USeAs in No. 129 by PET-OMat-S (machine-learned potential) -> atomic volume 22.0 Å³ per atom; vs measured: volume = 22.11 Å³/atom (diffraction)
V$_{9}$Re$_{4}$ in No. 166 by DFT-r2SCAN -> atomic volume 13.6 Å³ per atom
ordered Hf$_{0.25}$Zr$_{0.75}$S$_{0.75}$Se$_{1.25}$ in No. 8 by r²SCAN+D3(BJ) -> atomic volume 24.5 Å³ per atom
BaGe$_{2}$ in No. 191 by PET-OMat-S (machine-learned potential) -> atomic volume 29.0 Å³ per atom; vs measured: BaGe2 (I41/amd): volume = 27.93 Å³/atom (diffraction)
Pb$_{2}$ScNbO$_{6}$ in No. 12 by DFT-HSE06 -> atomic volume 13.3 Å³ per atom
K$_{2}$MgZrSe$_{3}$S in No. 1 by DFT-PBEsol -> atomic volume 24.8 Å³ per atom
ordered AlP$_{0.4}$As$_{0.6}$ in No. 119, at 2 GPa by GFN1-xTB (tight binding) -> atomic volume 20.9 Å³ per atom
CuAu$_{5}$ in No. 12 by EAM (force field) -> atomic volume 16.2 Å³ per atom
KScRu2O6 in P4/mmm, at 6 GPa by vdW-DF-cx -> atomic volume 11.2 Å³ per atom
In4Te3 in Pnnm, -1.5% biaxial strain in the (100) plane by DFT-r2SCAN -> atomic volume 32.4 Å³ per atom; vs measured: unstrained In4Te3 (Pnnm): volume = 31.62 Å³/atom (diffraction)
Sc$_{2}$FeGa$_{4}$Sn$_{2}$ in No. 139 by DFT-r2SCAN -> atomic volume 18.9 Å³ per atom
4Hb-TaS2 in P63/mmc, +1% biaxial strain in the (0001) plane by rev-vdW-DF2 -> atomic volume 19.3 Å³ per atom; vs measured: unstrained TaS2 (Fmm2): volume = 35.06 Å³/atom (diffraction)
Li$_{2}$PdAl in No. 216 by OFR2 -> atomic volume 13.9 Å³ per atom; vs measured: volume = 13.72 Å³/atom (diffraction)
TiCo$_{7}$ in No. 187, +0.75% biaxial strain in the (0001) plane by SevenNet-0 (machine-learned potential) -> atomic volume 11.4 Å³ per atom
ordered CsLaTe$_{0.5}$Se$_{1.5}$ in No. 156 by SevenNet-l3i5 (machine-learned potential) -> atomic volume 38.7 Å³ per atom
HfZr$_{2}$S$_{3}$Te$_{3}$ in No. 8, +2.4% biaxial strain in the (001) plane by r²SCAN+D3(BJ) -> atomic volume 27.9 Å³ per atom
BaPdAgBiSb in No. 28, at 1.5 GPa by DFT-r2SCAN -> atomic volume 26.2 Å³ per atom
MoIr$_{2}$ in No. 191 by DFT-r2SCAN -> atomic volume 14.9 Å³ per atom
PtPdGeSi in No. 6 by DFT-PBEsol -> atomic volume 15.4 Å³ per atom
Mo$_{3}$S$_{2}$Se$_{4}$ in No. 8, +1.5% biaxial strain in the (001) plane by rev-vdW-DF2 -> atomic volume 20.0 Å³ per atom
C$_{5}$BCl$_{2}$MnO$_{5}$ in No. 43 by rVV10 -> atomic volume 16.5 Å³ per atom; vs measured: volume = 17.30 Å³/atom (173 K, diffraction)
AgSbS$_{16}$F$_{6}$ in No. 15, at 1 GPa by rVV10 -> atomic volume 20.5 Å³ per atom; vs measured: AgSbS16F6 (C2/c) at ambient pressure: volume = 21.92 Å³/atom (diffraction)
Sr$_{4}$Cd$_{5}$La in No. 123 by r²SCAN+rVV10 -> atomic volume 31.6 Å³ per atom
Pt$_{4}$Cu$_{3}$AgAs$_{8}$ in No. 164 by DFT-PBEsol -> atomic volume 17.3 Å³ per atom